DFT results

rVV10+SOC predicts that V2Pt2Se5Te3 [P3m1, #156] (remark: doubtful: the average over energy may be far from the value at the Fermi level itself, and can even change the other way) has an electronic density of states near the Fermi level (within about 0.4 eV) of 0.600 states/eV per atom.
CHGNet 0.3.0+D3(BJ) (machine-learned potential) gives In7GaSe4S4 [P3m1, #156] (P = 2 GPa) a volume per atom of 24.8 Å3/atom.
rev-vdW-DF2 predicts that GeH3F2NOS [P-1, #2] (P = 0.5 GPa) (remark: doubtful) has a harmonic average of the effective mass of holes over crystal directions of 4.481 m0.
MEAM (force field) gives Co3Pt [I4/mmm, #139] a Voigt–Reuss–Hill shear modulus of 79.08 GPa, an E_VRH of 211.0 GPa, an elastic modulus C11 of 292.1 GPa, an elastic modulus C12 of 179.5 GPa, an elastic modulus C13 of 172.4 GPa and an elastic modulus C33 of 278.2 GPa.
PBEsol gives Sr2CoPd3Al4 [P-4m2] an electronic density of states near the Fermi level (within about 0.2 eV) of 0.640 states/eV per atom and a DOS spin polarization near E_F of 8.80 %.
r²SCAN+D3(BJ) gives C14H22CuN4 [P-1] a lattice parameter b of 8.827 Å, a cell parameter along the c axis of 10.61 Å, a ρ of 1.550 g cm⁻³, an average distance from each atom to its closest neighbor of 1.136 Å, a minimum first-shell coordination distance d_min of C of 1.080 Å and a distance from carbon to the furthest atom in its first coordination sphere of 1.510 Å. As measured, it has a = 7.916, b = 8.889, c = 10.77 Å (single crystal, 173 K, single-crystal diffraction, on the paper's own axes).
HSE06 gives GdCoPb5 [P4/mmm] (+2% biaxial strain in the (001) plane, other dimensions held) a net magnetization of 1.29 μB/atom.
HLE16 predicts that C9H8INO2S [P-1, #2] (P = 6 GPa) has a calculated lowest direct band-gap energy E_dir of 2.882 eV.